* AgYS2(0 0 1) surface in P-421m, tetragonal, 16.3 Å thick: optB86b-vdW (remark: doubtful: it includes the strain energy of another functional's geometry) γ_surf 0.7 J/m2
* Cu4Y3Si4 in C2/m, monoclinic: PBEsol electronic density of states near the Fermi level (within about 0.4 eV) 0.246 states/eV per atom
* Zr4HfC4N(1 1 0) surface in I4/mmm, tetragonal, 7.0 Å thick: PBEsol electron work function 3.5 eV
* stannite-type SnZnCu2S4: HSE06 V/N 20 Å^3/atom; vs lab value: SnZnCu2S4 (I-4): volume = 20.02 Å³/atom (293 K, diffraction)
* CuPt4Ca2Ge3 in P-4m2, tetragonal, neutral vacant platinum site (VPt) (site 2 of 3), supercell size: 30 atoms, reference: pure elements: PET-OMat-S (machine-learned potential) formation energy 1.3 eV
* TiV2Mo in F-43m, (110) surface, 4.3 Å film: LDA electron work function 4.8 eV
* Hf2SrBa3Se8 in Pm, monoclinic: MACE-MPA-0+D3(BJ) (machine-learned potential) (remark: doubtful: the cell and its end members may not have kept one structure) ΔE_mix vs. P21/m Ba2HfSe4 and P21/m Sr2HfSe4 0.853 meV per atom
* GaCuAu4(0 1 0) surface in Cmmm, orthorhombic, 16.3 Å thick: PBEsol electronic density of states near the Fermi level (within about 0.2 eV) 0.276 states/eV per atom
* Ta3In2Se6 in C2, neutral In-on-Ta antisite (site 2 of 2), 33-atom cell: PBEsol electronic density of states near the Fermi level (within about 0.4 eV) 0.227 states/eV per atom
* Mo2WTaP4 in P3m1, trigonal, antimony atom occupying a phosphorus lattice site (SbP) (next to 3 Mo and 3 Ta), 1/16 substitution: r2SCAN lattice parameter a 3.274 Å, lattice parameter c 12.99 Å, average bond length at the dopant site (6 nearest neighbors) 2.647 Å, per-atom volume change ΔV/V0 2.148 %
* Pb8S5Se3 in Pm, As substituting for S (site 2 of 5), 1 in 10: HSE06 (remark: doubtful: it includes the strain energy of another functional's geometry) substitutional energy 1.8 eV
* La6RhZn2 in P-62m: HSE06 electronic density of states near the Fermi level (within about 0.4 eV) 1.011 states/eV per atom
* AlPd2(0 0 1) surface in Pnma, orthorhombic, 3.9 Å thick: HSE06 (remark: doubtful) electron work function 4.5 eV
* NiAs-type AlP in P63/mmc: r2SCAN lattice parameter a 3.600 Å, lattice parameter c 5.699 Å
* Pd2BaP4 in I4/mmm, tetragonal, oxygen atom occupying a phosphorus lattice site (OP), 1/16 substitution: HISS+SOC electronic density of states near the Fermi level (within about 0.4 eV) 0.161 states/eV per atom
* IrO2 in P42/mnm, tetragonal, lithium atom occupying an iridium lattice site (LiIr), 1/8 substitution: BLYP (remark: doubtful: it includes the strain energy of another functional's geometry) substitutional energy -1.6 eV